DFT results

Formula	Symmetry	System	Theory	Atomic volume [Å³ per atom]	experimental value
NiWO4 (nickel tungsten oxide)	P2/c	↑↓↑↓ spin stacking of (001) planes	r2SCAN	11	NiWO4 (P2/c): volume 10.65 Å³/atom (diffraction)